## TbZn in Pm-3m
r2SCAN results
mean atoms-in-molecules (AIM) charge on Tb: 1.29 e
mean atoms-in-molecules (AIM) charge on Zn: -1.29 e

## C40 CrSi2
r2SCAN results
K/G: 1.23
compressional wave velocity: 9.34 km s⁻¹
transverse wave speed cT: 5.84 km s⁻¹
mean sound speed: 6.43 km s⁻¹
TD: 847 K
minimum lattice thermal conductivity κ_min: 2.3 W/m-K
experimental value: Debye temperature 793 K (single crystal, from elastic constants, from the single-crystal elastic constants of Nakamura)